First-principles data

| Crystal | Space group | Case | Functional | Atomic volume [Å³/atom] | experiment |
|---|---|---|---|---|---|
| C4H4GaI3N2 | #2 | - | r²SCAN+D3(BJ) | 19 | volume = 19.56 Å³/atom (123 K, diffraction) |
| Cu2CdGeTe4 | #82 | -1.5% biaxial strain in the (001) plane | vdW-DF2 | 32 | - |
| Lu4Sc2IrO12 | #1 | - | PBEsol | 12 | - |
| Cr3Mo3Si2 | #148 | - | r2SCAN | 13 | - |